Calculated properties

Formula & Space group & Method & Bulk modulus [GPa] & experiment \\
\hline
CsErZnSe$_{3}$ & #63 & r2SCAN+rVV10 & 30 & - \\
Ba3CaPdO6 & R-3c & r²SCAN & 102 & - \\
CrVO3 & R3c & r2SCAN+U & 229 & - \\
Sr$_{2}$In & #189 & r²SCAN & 23 & - \\
Rb$_{2}$NaIrBr$_{6}$ & #164 & r2SCAN+rVV10 & 12 & - \\
MgNi$_{2}$PdN & #123 & r²SCAN & 171 & - \\
CaFeF$_{6}$ & #2 & r2SCAN+U & 18 & - \\
Nb$_{6}$Mo$_{5}$Al & #71 & r²SCAN & 210 & - \\
CaZnGa & #12 & r²SCAN & 55 & - \\
BaLaS$_{2}$ & #166 & r2SCAN+rVV10 & 65 & - \\
AgTaO$_{2}$F$_{2}$ & #11 & r²SCAN & 69 & - \\
Y$_{2}$ScPd$_{9}$ & #123 & r²SCAN & 144 & - \\
Sr$_{2}$Pt$_{2}$Sb & #15 & r2SCAN+rVV10 & 76 & - \\
2H-silver gallium oxide & #194 & r²SCAN & 160 & AgGaO2 (delafossite, R-3m): bulk modulus 172 GPa (powder, high-pressure X-ray diffraction) \\
Cd5(BO3)3Cl & Cm & r²SCAN & 109 & - \\
V$_{5}$Sb & #65 & r²SCAN & 149 & - \\
ScZr$_{3}$Sn$_{2}$C$_{2}$ & #156 & r²SCAN & 127 & - \\
PuC$_{10}$O$_{2}$N$_{2}$H$_{10}$Cl$_{4}$ & #2 & r2SCAN+rVV10 & 19 & - \\
Ca$_{2}$HfNbN$_{4}$ & #10 & r²SCAN & 193 & - \\
MgPdAgSn & F-43m & r²SCAN & 99 & - \\
Ba2IrO6 & Fm-3m & r²SCAN & 64 & - \\
RhPdCuIn & F-43m & r²SCAN & 172 & - \\
DyRhZn & Pnma & r²SCAN & 112 & - \\
niobium ditelluride & #160 & r2SCAN+rVV10 & 34 & - \\